Computed values

## B3 TiC
r2SCAN0 results
theoretical smallest valence-to-conduction band gap at the same k-point: 1.975 eV

## YNbO4 [P-4m2, tetragonal], under an applied pressure of 4 GPa
GGA-PBE results
theoretical energy gap: 1.69 eV
experimental value: YNbO4 (monoclinic fergusonite, C2/c) at ambient pressure: band gap = 4.55 eV (powder, UV-vis diffuse reflectance)

## B4N3P [R-3m, rhombohedral], [1-100], [11-20] shear strain component = +3%
PBE+D3(BJ) results
total energy per atom referenced to zero strain: 5.706 meV atom⁻¹
tangential stress: 5.502 GPa

## Ti2HfCN2 [I4/mmm, tetragonal], uniaxial [001] strain of -4.5%, laterally clamped
MACE-MPA-0 (machine-learned potential) results
total energy per atom referenced to zero strain: 45.01 meV atom⁻¹
tension-positive uniaxial stress: -32.79 GPa

## In8P3As5 [Pm, monoclinic], Pm configuration, 50% heteroatomic pairs
r²SCAN results
crystal density: 5.246 g/cm3
average distance from each atom to its closest neighbor: 2.590 Å
unit-cell parameter a: 7.386 Å
unit cell dimension b: 4.266 Å
unit cell dimension c: 14.14 Å
conventional-cell β: 100.1 deg

## Ni2MnSi [Fm-3m, cubic]
DFT-LDA results
mean density of states in a window of roughly ±0.2 eV centred on E_F: 0.725 states/eV per atom
mean Fermi velocity ⟨v_F⟩: 3.638 10⁵ m/s
degree of spin polarisation around E_F: -29.10 %
maximum atom-resolved spin moment: 2.955 μ_B

## rhombohedral BaTiO3, under biaxial strain of +1.6% in the (0001) plane, other dimensions fixed
GGA-PBE results
total energy per atom referenced to zero strain: 5.409 meV atom⁻¹
avg. in-plane stress (+ = tension): 4.042 GPa

## KRbMn2F6 [Fm-3m, cubic]
GGA-PBEsol results
magnetic moment: 0.00 μB per atom

## SnGeSi [Cm], -0.8% biaxial strain in the (001) plane
GGA-PBE results
total energy per atom referenced to zero strain: 1.326 meV atom⁻¹
avg. in-plane stress (+ = tension): -0.949 GPa

## AlBi2FeO6 [C2/m, monoclinic]
PET-OMat-S (machine-learned potential) results
G_H: 65.06 GPa
VRH Young's modulus: 165.2 GPa

## Mn6CdO8 [Fm-3m, cubic]
PBE+U results
ΔE_f: -1.68 eV per atom

## CuAlPt2F12 [P-1, triclinic]
optB88-vdW results
volume per atom: 12.2 Å^3/atom